First-principles data

Q: What does DFT (r2SCAN) give for As2 Bi1 Ge2 Mg2 P1 (C2)?
A: The atomic volume is 26 Å³ per atom.

Q: What does DFT (PBEsol) give for Ca3 F2 Ge1 (Cmcm) (lattice parameters set to Ca<sub>3</sub>SnF<sub>2</sub> values) (remark: doubtful)?
A: The static dielectric constant κ is 36.

Q: What does DFT (r2SCAN) give for Ba1 Eu4 Y1 (P4/mmm) (remark: doubtful: it relaxed to a cell whose proportions differ from the given one's by over 8%)?
A: The net magnetization is 5.1 Bohr magnetons per atom.

Task: estimate the optB88-vdW result for ordered K<sub>2</sub>Sr<sub>2</sub>As<sub>0.5</sub>P<sub>0.5</sub>Bi (I4mm) (remark: doubtful: it includes the strain energy of another functional's geometry).
Answer: enthalpy of formation -0.8 eV atom⁻¹

Q: What does SG4 give for Mg5 Pd1 Sn1 (P4/mmm) (remark: without LO-TO splitting)?
A: The highest optical phonon frequency at Γ is 293 cm^-1.

Task: estimate the HISS result for Ga1 Li1 Se4 Zn2 (I-42m).
Answer: Debye temperature from elastic wave velocities 276.7 K

Task: estimate the hybrid DFT (HSE06) result for HfScZn2 (Fm-3m) (on the lattice of HfTiZn2) (remark: without LO-TO splitting).
Answer: highest optical phonon frequency at Γ 264 cm^-1

Task: estimate the DFT-LDA result for Ba2SrSnO (P4/mmm).
Answer: enthalpy of formation -1.7 eV atom⁻¹

Task: estimate the HSE06+D3(BJ) result for Pt3 S4 Te2 (C2/m) (remark: doubtful: it relaxed to a cell whose proportions differ from the given one's by over 8%).
Answer: atomic volume 20 Å³ per atom

Task: estimate the hybrid DFT (HSE06) result for Ba1 Sr4 Zn1 (P4/mmm).
Answer: theoretical VBM–CBM gap 0.0 eV

Task: estimate the DFT (PBEsol) result for Ag1 Au5 F4 S2 (C2/m).
Answer: density 10.16 g/cm³, average nearest-neighbour interatomic distance 2.257 Å, lattice parameter a 5.908 Å, cell parameter along the b axis 12.03 Å, c lattice constant 5.919 Å and angle between the a and c axes of the conventional cell 106.7 °

Task: estimate the hybrid DFT (HSE06) result for CaAl2O4 (P21/m).
Answer: atomic volume 10 Å³ per atom
Measurements on CaAl2O4 (P21/c) find a volume of 12.73 Å³/atom (diffraction).

Q: What does DD-RSH-CAM give for Bi2 O5 Ti1 (Cmc2<sub>1</sub>)?
A: The theoretical minimum direct band gap is 4.621 eV.

Q: What does hybrid DFT (HSE06) give for Au1 H2 I4 Rb1 (I222)?
A: The theoretical minimum direct band gap is 3.321 eV and the harmonic average of the effective mass of holes over crystal directions is 1.121 m_0.

Q: What does DFT (r2SCAN) give for HfTi5N6 (P-6m2)?
A: The DOS near E<sub>F</sub> (about ±0.4 eV) is 0.357 states/eV per atom.

Task: estimate the DFT-LDA result for ordered ZrS<sub>0.5</sub>Se<sub>0.5</sub>Te (P3m1) (under uniaxial strain of +1% in the [11-20] direction).
Answer: DOS near E<sub>F</sub> (about ±0.2 eV) 0.222 states/eV per atom